Calculated properties

According to HSE06 hybrid DFT, InGa₆P₇ (space group Imm2) (ε_biax = +0.8% in the (001) plane) has a theoretical smallest direct gap of 2.156 eV. At the SOGGA level, CsNa2Bi (space group Fm-3m) (on the lattice of CsNa2Sb) shows a theoretical smallest direct gap of 0.234 eV. At the HSE06 hybrid DFT level, Mg₆ZnO₇ (space group Immm) shows a theoretical smallest direct gap of 5.590 eV. Experimentally, HgGa2Se4 (thiogallate, I-4) has a smallest direct gap of 1.95 eV (300 K, optical). According to evGW0@r2SCAN, HgGa₂Se₄ (mercury selenogallate) (space group P4̄2m) has a theoretical smallest direct gap of 1.750 eV. According to HSE06 hybrid DFT, Al₃NAs₂ (space group Imm2) has a theoretical smallest direct gap of 0.569 eV. At the MN15 level, ordered Ba₀.₈Sr₀.₂O (space group I4/m) (+2.25% shear deformation between [110] and [001]) shows a theoretical smallest direct gap of 4.965 eV. At the DD-RSH-CAM level, BiSeCl (space group P63mc) (on the lattice of BiSeBr) shows a theoretical smallest direct gap of 2.489 eV. At the TASK level, Ta₄Rh₄Ga₂BiSb (space group I4̄) shows a theoretical smallest direct gap of 1.224 eV. According to HSEsol, GeSi9 (space group R3m) has a theoretical smallest direct gap of 2.088 eV and a hole effective mass mh* harmonically averaged over directions of 0.213 m₀. At the HSE06 hybrid DFT level, Ga8P7As (space group P3m1) shows a theoretical smallest direct gap of 1.865 eV. According to HSE06 hybrid DFT, SrZn₃S₄ (space group P4/mmm) has a theoretical smallest direct gap of 1.199 eV. At the GW (G0W0 from HSE06) level, 1T-platinum disulphide shows a theoretical smallest direct gap of 1.793 eV. At the r2SCAN0 level, RbAsCl₃F (space group P1) (ε_biax = -4.5% in the (001) plane) shows a theoretical smallest direct gap of 5.830 eV. According to HSE06 hybrid DFT, LaInO3 (space group P63/mmc) has a theoretical smallest direct gap of 3.975 eV. According to DFT-LDA, HfPtSi (space group F4̄3m) has a theoretical smallest direct gap of 2.093 eV. At the DSH level, SrCaPBr (space group R3m) (lattice fixed to that of SrCaAsBr) shows a theoretical smallest direct gap of 2.906 eV. Measurements on GaP (P63mc) find a band gap of 2.19 eV (nanostructure, film, 10 K, photoluminescence excitation). According to RS-DDH, wurtzite gallium monophosphide (space group P6₃mc) has a theoretical smallest direct gap of 2.088 eV. In the lab, Al2S3 (P61) shows a band gap of 4.1 eV. According to DD-RSH-CAM, Al₂S₃ (dialuminum trisulfide) (space group P3m1) has a theoretical smallest direct gap of 3.770 eV. At the GW (G0W0 from r2SCAN) level, SrCaMgSe₃ (space group C2/c) shows a theoretical smallest direct gap of 3.761 eV. Experimentally, ZnTe (F-43m) at ambient pressure has a band gap of 2.26 eV. At the DFT-LDA level, ZnTe (zinc telluride) (space group F4̄3m) (external pressure of 6 GPa) shows a theoretical smallest direct gap of 1.547 eV. In the lab, ZnO (P63mc) shows a band gap of 3.34 eV. At the HSE06 hybrid DFT level, ZnO (space group I4/m) shows a theoretical smallest direct gap of 2.793 eV. According to DD-r2SCANH, BaSr₂ZnSi₂O₈ (space group P3̄m1) (ε_biax = -2.25% in the (112̄0) plane) has a theoretical smallest direct gap of 8.403 eV. Measurements on Al2O3 (α, R-3c) at ambient pressure find a band gap of 8.8 eV (direct). At the DD-r2SCANH level, θ-Al2O3 (space group C2/m) (at 4.5 GPa) shows a theoretical smallest direct gap of 9.001 eV. At the DD-PBE0 level, Ti2Ru3Bi2 (space group R3m) shows a theoretical smallest direct gap of 0.625 eV.